DFT results

Zr₂Si₃ in Pmmn / DFT (r2SCAN) / rigidity modulus 99 GPa / modulus of elasticity in tension 239 GPa
LiNi₂P₂ in I4/mmm / DFT (r2SCAN) / magnetic moment 0.00 μB/atom
RbTlIn₂TeSe₃ in C2 / r2SCAN+rVV10 / E_f -0.83 eV per atom
Li₁₀ZnP₄ in P4̄3m / DFT (r2SCAN) / rigidity modulus 40 GPa / modulus of elasticity in tension 93 GPa
(011̄3)-oriented Nb₄CN₃ surface in P3m1 / DFT (PBEsol) / surface energy γ 1.96 J/m^2
Ti₄NbCN₄ in I4/mmm / DFT (r2SCAN) / energy relative to competing phases 39 meV atom⁻¹ / total DOS at the Fermi energy 0.42 per eV per atom
Tl₂Zn₃S₄ in Ibam / DD-r2SCANH with spin-orbit coupling / E_g^dir − E_g (DD-r2SCANH) 0.02 eV
Hf₂Ta₂C₂AsP in P6̄m2 / DFT (r2SCAN) / E_f -1.00 eV per atom
BeB₂N₂ in P3m1 / DFT (r2SCAN) / theoretical density 3.01 g/cc / energy relative to competing phases 491 meV atom⁻¹ / cohesion energy 5.81 eV per atom
Nb₂Mo₂C₃ in C2/m / DFT (PBEsol) / E_f -0.42 eV per atom
AlN (aluminium nitride) in R3̄c / hybrid DFT (HSE06) / theoretical minimum direct band gap 3.20 eV [measured: AlN (F-43m): smallest direct gap 5.93 eV (film, spectroscopic ellipsometry)]
Ca₂BiO in I4/mcm / DFT (r2SCAN) / V_zz(Bi) 107.06 10²¹ V/m² / field-gradient asymmetry (V_xx − V_yy)/V_zz at the Bi nucleus 0.00 / highest ²⁰⁹Bi NQR frequency 182.1 MHz